DFT results

SevenNet-l3i5+D3(BJ) (machine-learned potential) run on ordered AlP0.5Sb0.5 (space group R3m, no. 160) (remark: without LO-TO splitting) finished: ω_max(Γ) = 395 cm⁻¹
PET-OMAD-S (machine-learned potential) run on MgGePAs (space group R3m, no. 160) (remark: without LO-TO splitting) finished: ω_max(Γ) = 337 cm⁻¹
GFN1-xTB (tight binding) run on NbMoS4 (space group P-6m2, no. 187), +1% biaxial strain parallel to (0001) (remark: without LO-TO splitting) finished: ω_max(Γ) = 392 cm⁻¹
SevenNet-l3i5 (machine-learned potential) run on Ru3Si (space group Fm-3m, no. 225), lattice parameters set to Fe3Si values (remark: without LO-TO splitting) finished: ω_max(Γ) = 327 cm⁻¹
PBE+D3(BJ) run on HgSO4 (space group F-43m, no. 216) (remark: without LO-TO splitting) finished: ω_max(Γ) = 1066 cm⁻¹
MACE-MPA-0 (machine-learned potential) run on HgMnSSe (space group P3m1, no. 156) (remark: not the ground state; without LO-TO splitting) finished: ω_max(Γ) = 259 cm⁻¹
MACE-MPA-0 (machine-learned potential) run on Sc4InGaN6 (space group Pm, no. 6) (remark: without LO-TO splitting) finished: ω_max(Γ) = 612 cm⁻¹
SevenNet-0 (machine-learned potential) run on ordered Sn0.1Ge0.9 (space group R3m, no. 160) (remark: without LO-TO splitting) finished: ω_max(Γ) = 204 cm⁻¹
DFT (PBEsol) run on Ag2Se (space group I4/mmm, no. 139) (remark: without LO-TO splitting) finished: ω_max(Γ) = 79 cm⁻¹
MACE-MPA-0+D3(BJ) (machine-learned potential) run on WZ GaAs (remark: without LO-TO splitting) finished: ω_max(Γ) = 256 cm⁻¹; vs lab value: GaAs (P63mc): highest zone-centre phonon = 267 cm⁻¹ (nanostructure, Raman scattering at room temperature)
PET-OMAD-S (machine-learned potential) run on YCd4SbO4 (space group P4/mmm, no. 123) (remark: without LO-TO splitting) finished: ω_max(Γ) = 454 cm⁻¹
DFT (PBEsol) run on PtLiSi (space group F-43m, no. 216) (remark: without LO-TO splitting) finished: ω_max(Γ) = 433 cm⁻¹